DFT (LDA) gives PtInSi (F-43m) an E_f of -0.38 eV per atom.
DFT (r2SCAN) gives CsNa2Bi (R-3m) an E_f of -0.50 eV per atom.
optB86b-vdW predicts that NaNiO2 (P21/c) (remark: doubtful: it includes the strain energy of another functional's geometry) has an E_f of -1.31 eV per atom.
DFT (r2SCAN) predicts that LuInGa2N4 (I-4) has an E_f of -0.73 eV per atom.
DFT-PBEsol gives AlW2C2 (Immm) an E_f of 0.12 eV per atom.
WC predicts that Cs2Rb2BeAs2 (R-3m) has an E_f of -0.40 eV per atom.
hybrid DFT (HSE06) predicts that Zn5InTe (P4/mmm) has an E_f of 0.07 eV per atom.
SevenNet-l3i5 (machine-learned potential) predicts that Na2S5 (C2/m) has an E_f of -0.39 eV per atom. Experiment gives Na2S5 (Pnma) a formation enthalpy of -410 kJ/mol (powder, 298.15 K, experimental value quoted from the National Bureau of Standards tables).
DFT (LDA) predicts that TiHf2O6 (P-31m) has an E_f of -3.60 eV per atom.
DFT (r2SCAN) gives cubic TaC an E_f of -0.74 eV per atom. Experimentally, TaC (Fm-3m) has a formation enthalpy of -34.3 kcal/mol (298 K).
AM05 predicts that AuSn (P21/m) (remark: doubtful: it includes the strain energy of another functional's geometry) has an E_f of -0.16 eV per atom. Experimentally, AuSn (hexagonal, P63/mmc) has a formation enthalpy of -30.5 kJ/mol, or -0.158 eV/atom (298 K).
DFT-PBEsol predicts that LaPbSOCl (Pm) has an E_f of -1.93 eV per atom.
DFT-PBEsol predicts that NaRhCl6 (R-3) has an E_f of -0.74 eV per atom.
hybrid DFT (HSE06) predicts that AgSbTe (C2/m) has an E_f of -0.08 eV per atom.
DFT (LDA) predicts that ZrSn2Se6 (C2/m) (remark: doubtful: it includes the strain energy of another functional's geometry) has an E_f of -0.61 eV per atom.
DFT (LDA) gives LaAl (Pm-3m) an E_f of -0.33 eV per atom.
DFT (r2SCAN) gives SrPbMo2O8 (I-4) an E_f of -2.38 eV per atom.
DFT (r2SCAN) predicts that CsNa2TaS4 (I-42m) has an E_f of -1.42 eV per atom.
hybrid DFT (HSE06) predicts that Ba2Ra4As3I3 (P-1) has an E_f of -1.62 eV per atom.
hybrid DFT (HSE06) predicts that MgCd2ZnSO3 (Pm) has an E_f of -1.42 eV per atom.
optB86b-vdW gives BaSe3 (P-421m) an E_f of -1.13 eV per atom.
DFT (r2SCAN) gives MgRh3B (Pm-3m) an E_f of -0.41 eV per atom.
DFT (r2SCAN) predicts that Pb2SnSSe2 (Imm2) has an E_f of -0.59 eV per atom.
DFT (LDA) gives YAu2Mg2 (I4/mmm) an E_f of -0.68 eV per atom.